Calculated properties

crystal & symmetry & system & method & remark & result & experimental value \\
\hline
BaSiP$_{2}$O$_{8}$ & C2/m & arsenic dopant on a phosphorus site (As$_{P}$), 1 out of 8 & HSE06 hybrid DFT & - & calculated largest gap near E$_{F}$ 6.927 eV; calculated ε(lowest unoccupied) − ε(highest occupied) 6.927 eV & - \\
CsLiTeCl6 & P312 & - & r2SCAN meta-GGA & - & calculated largest gap near E$_{F}$ 3.380 eV; calculated ε(lowest unoccupied) − ε(highest occupied) 3.380 eV & - \\
AlBAs$_{2}$ & P$\bar{4}$m2 & carbon dopant on a boron site (C$_{B}$), 1 out of 8 & HSE06 hybrid DFT & - & calculated largest gap near E$_{F}$ 0.231 eV; calculated ε(lowest unoccupied) − ε(highest occupied) 0.000 eV & - \\
InGa3P2As2 & Amm2 & neutral P vacancy (next to 4 Ga), 32-atom cell & HSE06 hybrid DFT & doubtful & calculated largest gap near E$_{F}$ 0.603 eV & - \\
orthorhombic SiS2 & Ibam & Pb substituting for Si, 25% Pb & DD-RSH-CAM & - & calculated largest gap near E$_{F}$ 3.373 eV; calculated ε(lowest unoccupied) − ε(highest occupied) 3.373 eV & - \\
Tl2ZrS3 & P21/m & - & HSE06 hybrid DFT & - & calculated largest gap near E$_{F}$ 1.438 eV; calculated ε(lowest unoccupied) − ε(highest occupied) 1.438 eV & - \\
B$_{4}$PAs$_{2}$Sb & Pmm2 & sulfur dopant on a phosphorus site (S$_{P}$), 1 out of 8 & HSE06 hybrid DFT & - & calculated largest gap near E$_{F}$ 0.915 eV; calculated ε(lowest unoccupied) − ε(highest occupied) 0.000 eV & - \\
thortveitite-type Sc$_{2}$Ge$_{2}$O$_{7}$ & - & tellurium dopant on a germanium site (Te$_{Ge}$), 1 out of 6 & DFT (PBEsol) & - & calculated largest gap near E$_{F}$ 3.113 eV; calculated ε(lowest unoccupied) − ε(highest occupied) 3.113 eV & - \\
calcium copper oxide CaCu$_{2}$O$_{4}$ & Pmna & cadmium dopant on a copper site (Cd$_{Cu}$), 1 out of 8 & HSE06 hybrid DFT & - & calculated largest gap near E$_{F}$ 1.509 eV; calculated ε(lowest unoccupied) − ε(highest occupied) 1.509 eV; cell spin magnetic moment 1 μ_B; maximum local spin moment 0.443 μ_B & - \\
chalcopyrite AgAlSe$_{2}$ & I$\bar{4}$2d & - & r2SCAN+rVV10 & - & calculated largest gap near E$_{F}$ 1.774 eV; calculated ε(lowest unoccupied) − ε(highest occupied) 1.774 eV & band gap = 2.55 eV \\
NaAlP$_{2}$S$_{6}$ & Fdd2 & - & HSE06 hybrid DFT & - & calculated largest gap near E$_{F}$ 3.734 eV; calculated ε(lowest unoccupied) − ε(highest occupied) 3.734 eV & - \\
gallium telluride Ga$_{2}$Te$_{5}$ & I4/m & calcium dopant on a tellurium site (Ca$_{Te}$) (3-fold site), 1 out of 20 & HSE06 hybrid DFT & - & calculated largest gap near E$_{F}$ 1.488 eV; calculated ε(lowest unoccupied) − ε(highest occupied) 1.488 eV & Ga2Te5 (I4/m): smallest direct gap = 1.36 eV (film, optical absorption corrected for scattering) \\
Sr$_{2}$BN$_{2}$F & Pnma & lutetium dopant on a strontium site (Lu$_{Sr}$) (9-fold site), 1 out of 16 & HSE06 hybrid DFT & - & calculated largest gap near E$_{F}$ 3.574 eV; calculated ε(lowest unoccupied) − ε(highest occupied) 0.000 eV & - \\
3R-CuInO$_{2}$ & - & rhenium dopant on an indium site (Re$_{In}$), 1 out of 7 & r2SCAN-L & doubtful: the moment doesn't fit the electron count, so bands are partly filled on this k-mesh & calculated largest gap near E$_{F}$ 0.440 eV; calculated ε(lowest unoccupied) − ε(highest occupied) 0.000 eV & - \\
lanthanum yttrium oxide LaYO$_{3}$ & P6/mmm & fluorine dopant on an oxygen site (F$_{O}$), 1 out of 18 & HSE06 hybrid DFT & - & calculated largest gap near E$_{F}$ 3.065 eV; calculated ε(lowest unoccupied) − ε(highest occupied) 0.000 eV & - \\
magnesium beryllium nitride MgBe$_{2}$N$_{2}$ & P$\bar{3}$m1 & - & HISS & - & calculated largest gap near E$_{F}$ 6.203 eV; calculated ε(lowest unoccupied) − ε(highest occupied) 6.203 eV & - \\